r²SCAN+rVV10 run on rhodium silicide in #62 finished: calculated density = 8.02 g/cm³, E_hull (compound itself excluded from the hull) = -54 meV/atom, cohesive energy = 6.17 eV atom⁻¹, electronic DOS g(E_F) = 0.26 per eV per atom; vs lab value: density 8.071 g/cm³ (MnP type, X-ray density)
r²SCAN+rVV10 run on Cu2RbI3 in #63 finished: calculated E_gap = 2.6 eV
r²SCAN+rVV10 run on BiPb2CsS4 in #166, no spin finished: calculated density = 6.43 g/cm³, cohesive energy = 3.52 eV atom⁻¹
hybrid DFT (HSE06) run on ZnFeRbAs2 in #119 finished: net spin moment = 0.0 μB/atom
r²SCAN+rVV10 run on Cu4Te3Se in #25 finished: calculated density = 6.86 g/cm³, E_hull (compound itself excluded from the hull) = 11 meV/atom, cohesive energy = 3.43 eV atom⁻¹, electronic DOS g(E_F) = 0.56 per eV per atom
r²SCAN, of the electrons alone run on NbO3CN in #8 finished: optical index n = 1.952, Δn = 0.342
DFT (r2SCAN) run on ThMo2Si2C in P4/mmm finished: calculated density = 8.51 g/cm³, cohesive energy = 6.24 eV atom⁻¹, electronic DOS g(E_F) = 0.412 per eV per atom
DFT (PBEsol) run on CuYSi in #194 finished: PBEsol orientation-averaged coefficient of linear thermal expansion α at 300 K in the full quasiharmonic approximation = 9.2 ppm/°C, PBEsol percentage of the other modes' thermal expansion cancelled at 300 K by phonons that stiffen on expansion = 10 %
hybrid DFT (HSE06) run on bismuth oxyiodide in #12 finished: calculated E_gap = 2.2 eV; vs lab value: BiOI (PbFCl type, P4/nmm): band gap 1.8 eV (approximate)
DFT (r2SCAN) run on KNaAg2Cl4 in P4/mmm finished: net spin moment = 0.0 μB/atom
r²SCAN+rVV10 run on PrPt2B2C in I4/mmm finished: maximum directional plasma frequency ω_p,max = 5.23 eV, ħω_p,max − ħω_p,min = 0.17 eV
hybrid DFT (HSE06) run on Cs2(NO3)Cl in Cm finished: calculated E_gap = 5.2 eV
Boltzmann equation in r²SCAN+D4 run on NbS2F2 in #2, temperature: 300 finished: lattice thermal conductivity (κ_xx + κ_yy + κ_zz)/3 at 300 K (r2SCAN, BTE) = 13.36 W m-1 K-1, lattice thermal conductivity along the least conductive direction at 300 K (BTE, r2SCAN) = 1.92 W m-1 K-1, proportion of κ_L due to wave-like phonon tunnelling at 300 K (Boltzmann equation, r2SCAN) = 1 %
PBEsol, harmonic run on PdYP in #194, at: A finished: lowest non-acoustic phonon frequency at Γ using the PBEsol functional (negative values denote imaginary modes) = 52 cm^-1, PBEsol maximum zone-center phonon frequency without the nonanalytic term = 326 cm^-1, lowest cell-doubling zone-boundary phonon frequency from PBEsol (imaginary frequencies given as negative) = 57 cm^-1, most negative phonon frequency (PBEsol, 0 if no imaginary modes) = 0 cm^-1, ω_max (PBEsol phonons) = 365 cm^-1, centroid of the PBEsol phonon density of states = 172 cm^-1
DFT (r2SCAN) run on Sn2LiAs2 in #166 finished: net spin moment = 0.0 μB/atom
a learned potential, which relaxed it where DFT didn't run on CoTc5MoGe in #25 finished: volume of the structure optimised with an ML potential alone = 13.82 Å3/atom, formation energy after relaxation with a machine-learned potential only = 0.006 eV atom⁻¹, energy relative to competing phases after MLIP-only relaxation = 81 meV/atom
Boltzmann equation in PET-MAD, on a structure that the potential relaxed and DFT didn't run on YLaF6 in #174, temperature: 300 finished: average κ_L at 300 K (MLIP, BTE) = 4.38 W m-1 K-1, lattice thermal conductivity along the most conductive direction at 300 K from the Boltzmann transport equation with a machine-learned potential = 5.85 W m-1 K-1, lowest directional lattice thermal conductivity at 300 K from the Boltzmann transport equation with a machine-learning interatomic potential = 3.64 W m-1 K-1, lattice thermal conductivity anisotropy ratio κ_max/κ_min at 300 K (BTE, machine-learned potential) = 1.61, orientation-averaged phonon thermal conductivity at 300 K excluding phonon-isotope scattering (BTE with MLIP force constants) = 4.38 W m-1 K-1, average phonon linewidth-to-frequency ratio at 300 K from the Boltzmann transport equation with a machine-learned interatomic potential = 3.1 %
a symmetry test for piezoelectricity run on zirconium titanate in #13 finished: unsigned longitudinal piezoelectric modulus d in the c direction = 0.0 pC/N, maximum electromechanical coupling coefficient k_t² = 0.0 %, highest longitudinal piezoelectric charge constant = 0.0 pC/N, maximum longitudinal piezoelectric stress coefficient = 0.00 C/m2, max. clamped-film piezoelectric constant e31,f = 0.00 C/m2, g_33,max = 0 mV m/N
r²SCAN+D4 run on ScHS in #187 finished: net spin moment = 0.0 μB/atom
hybrid DFT (HSE06) run on HfSeCl2 in Immm finished: calculated E_gap = 0.7 eV
DFT (r2SCAN) run on lithium aluminum disulfide in #122 finished: formation enthalpy = -1.5 eV atom⁻¹
HSE06+D3 run on orthorhombic sodium hydroxide finished: V/N = 10 Å3/atom; vs lab value: NaOH (P21/m): volume 10.98 Å³/atom (diffraction)
r²SCAN, from the optical spectrum run on AlPd2Y in #225 finished: plasma frequency ω_p of the free electrons = 5.83 eV
r²SCAN+rVV10 run on CuAgLu2Te4 in #10 finished: calculated density = 7.66 g/cm³, E_hull (compound itself excluded from the hull) = 24 meV/atom, cohesive energy = 4.28 eV atom⁻¹
DFT (r2SCAN) run on calcium nitride in #60 finished: calculated E_gap = 1.8 eV; vs lab value: Ca3N2 (α, anti-bixbyite, Ia-3): band gap 1.55 eV
r²SCAN+rVV10 run on rubidium bismuth molybdate in #49 finished: pressure derivative of the average refractive index (dn/dP) = 20.99 10⁻³ per GPa, largest stress-optical coefficient = 16.28 per TPa, maximum M_2 (longitudinal acoustic mode) = 30.1 10⁻¹⁵ s³/kg, max. Brillouin FOM (n⁷p²/ρv) = 587.3 10⁻⁹ m² s/kg
G0W0@r²SCAN run on bromine monochloride in #152, start: r²SCAN finished: minimum direct gap from r²SCAN-based G₀W₀ = 3.19 eV, G₀W₀/r²SCAN gap difference E_g(direct) − E_g(fundamental) = 0.04 eV
the Wannier-Mott model (on r²SCAN's masses and permittivity) run on Sn4Ca3Te7 in #166 finished: effective Bohr radius of the Mott-Wannier exciton = 58.9 Å, excitonic binding energy E_B from the Mott–Wannier model = 0.009 eV
PBEsol, at 300 K with vibrations run on rock-salt calcium sulfide in #225 finished: V(300 K) from PBEsol including phonons = 22.67 Å3/atom; vs lab value: volume 23.03 Å³/atom (diffraction)
hybrid DFT (HSE06) run on calcium thiocyanate in #15 finished: static dielectric constant ε_0 = 8
DFT (r2SCAN) run on YbPdSn in Pnma finished: formation enthalpy = -0.9 eV atom⁻¹
r²SCAN+rVV10 run on NaIn3Bi in P4mm finished: net spin moment = 0.0 μB/atom